Computed values

r2SCAN+D3(BJ)-ATM+SOC predicts that a neutral B interstitial (B_i) in hexagonal CaRh6Ge3Sb [P-6m2] (supercell size: 33 atoms) has a density of states within about 0.4 eV of the Fermi level of 0.372 states/eV per atom.
PET-OMat-S (machine-learned potential) predicts that a neutral Al vacancy (site 3 of 3) in CoAg3Al3 [R3m] (28-atom cell, from the pure elements) has a defect formation energy of 0.74 eV.
r2SCAN gives tetragonal RuIr2Cu2Al4 [I-4m2] a lattice constant a of 4.049 Å, a lattice constant c of 17.30 Å, a density of 8.439 g/cm³, a mean distance to the nearest neighbour of 2.473 Å and a shortest distance between two atoms of 2.454 Å.
HSE06 predicts that tetragonal NbRuAl2 [P4/mmm] has a bulk modulus of 181 GPa.
r2SCAN+D3(BJ) gives Na substituting for Sr in LiSrBi [Pnma] (1 in 8) a substitution energy of 1.67 eV.
LDA (VWN) gives L12 Fe3Ge a density of states within about 0.4 eV of the Fermi level of 1.069 states/eV per atom, a spin polarisation near the Fermi level of -55.34 % and a largest spin moment on one atom of 2.153 μB. As measured, it has an ordered moment of 2.2 μB (for Fe, by magnetisation measurements).
LDA+U gives tetragonal ScTiTaO6(100) surface [P42nm] (4.7 Å thick layer) an electron affinity of 4.45 eV.
HISS gives a (110) film of Ti6C5 (about 9 Å thick, with Nb for the outermost Ti) a theoretical band gap of 0.00 eV.
r2SCAN+SOC gives Cd at the Bi position (Cd_Bi) in orthorhombic Cu4Sn3Bi [Pmm2] (1/4 substitution) a density of states within about 0.4 eV of the Fermi level of 0.326 states/eV per atom.
r2SCAN+rVV10 gives monoclinic Pt3AgCu8(001) surface [C2/m] (19.2 Å thick layer) (remark: doubtful: the cells may differ in a second way, such as a distortion that only some of them made, so their differences needn't come from the stated change) a work function of 5.00 eV.
r2SCAN gives S at the Se position (S_Se) (8-fold site) in orthorhombic Pd3Se2 [Cmcm] (1/12 substitution) a lattice constant a of 3.565 Å, a lattice constant b of 12.30 Å, a lattice constant c of 7.804 Å, a mean distance from the doped site to its 8 nearest neighbours of 2.665 Å and a change in volume per atom of -0.758 %.
HSE06 predicts that tetragonal Ta2Ir2AlSb(110) surface [I-42d] (6.4 Å thick layer) has a theoretical band gap of 0.00 eV.
r2SCAN predicts that Pt8CuAg3Ga4 [Immm] has a volume of 15.0 Å³/atom.
r2SCAN predicts that cubic Ca2NH(110) surface [Fd-3m] (8.8 Å thick layer) has an electron affinity of 1.21 eV.
PBEsol gives orthorhombic MoCo5PtAl [Amm2] a lattice constant a of 4.062 Å, a lattice constant b of 5.248 Å and a lattice constant c of 8.796 Å.
HSE06 gives a neutral vacancy on the Cu sublattice (V_Cu) (5-fold site) in tetragonal Sr2AgCu3P4 [P-4m2] (supercell size: 30 atoms) a density of states within about 0.4 eV of the Fermi level of 0.300 states/eV per atom.
r2SCAN predicts that trigonal Nb4V2Mo3(10-10) surface [P-3m1] (7.8 Å thick layer) has a mean distance to the nearest neighbour of 2.588 Å, a distance between the film's outermost nuclei of 6.306 Å and a shortest distance between two atoms of 2.464 Å.
LDA gives the (10-10) surface of YNi4GaAl2 [R-3m] (5.8 Å film) a density of states within about 0.2 eV of the Fermi level of 0.644 states/eV per atom.
r2SCAN gives orthorhombic NbMoHf2O8 [C222] an energy of formation of -3.14 eV/atom.
r2SCAN+SOC predicts that AlB2-type YB2 [P6/mmm] has a density of states within about 0.4 eV of the Fermi level of 0.298 states/eV per atom.
r2SCAN+SOC gives the (100) surface of Pt4Pd4Bi [I4/mmm] (12.7 Å film) a work function of 4.73 eV.
r2SCAN+SOC predicts that A15 Mo3Al has a density of states within about 0.4 eV of the Fermi level of 0.434 states/eV per atom.
TPSS gives trigonal Li2SrSe2(11-20) surface [P-3m1] (10.7 Å thick layer) an electron affinity of 1.90 eV.
HSE06 predicts that Sn substituting for Ti (site 1 of 2) in HfTi2NbN4 [P4mm] (1 in 8) has a density of states within about 0.4 eV of the Fermi level of 0.313 states/eV per atom.
PBEsol predicts that Cu substituting for Zn (next to 4 Co and 8 Zn) in MnCoZn2 [P4mm] (1 in 16) (remark: doubtful: it relaxed to a cell whose proportions differ from the given one's by over 8%) has a substitution energy of 0.08 eV.
LDA predicts that monoclinic BiAlTe3(010) surface [P21/m] (12.4 Å thick layer) has an ionization energy of 5.37 eV.
HSE06 gives orthorhombic CdZn7O8 [Pmm2] a theoretical widest gap near the Fermi level of 2.105 eV and a theoretical gap between filled and empty levels of 2.105 eV.
r2SCAN predicts that Sb at the As position (Sb_As) (next to 4 Y and 2 Zr) in orthorhombic Y3ZrAs4 [Cmmm] (1/16 substitution) has a lattice constant a of 8.140 Å, a lattice constant b of 11.48 Å, a lattice constant c of 4.053 Å, a mean distance from the doped site to its 6 nearest neighbours of 2.965 Å and a change in volume per atom of 1.344 %.
r2SCAN predicts that a neutral vacancy on the Fe sublattice (V_Fe) in tetragonal Be12Fe [I4/mmm] (supercell size: 52 atoms) has a mean outward shift of the defect site's first shell of neighbours of 0.040 Å and a largest shift of a host atom of 0.045 Å.
HSE06 predicts that orthorhombic TaCo6Al5 [Cmmm] has a theoretical band gap of 0.00 eV.
PBEsol predicts that orthorhombic FeRuCo8Cu6 [Fmmm] has a density of states within about 0.4 eV of the Fermi level of 1.101 states/eV per atom, a spin polarisation near the Fermi level of -51.51 %, a largest spin moment on one atom of 2.702 μB and an energy of mixing from RuCo4Cu3 and FeCo4Cu3 in the Pmmm structure of -0.348 meV/atom.
r2SCAN predicts that orthorhombic Lu2ZrTiO7 [Imma] has an onset of strong absorption (10 per μm) of 3.738 eV, a reflectance at 589 nm of 15.60 %, a refractive index at 589 nm of 2.306, an extinction coefficient at 589 nm of 0.000, a refractive index at 193 nm of 2.507 and an extinction coefficient at 193 nm of 0.710.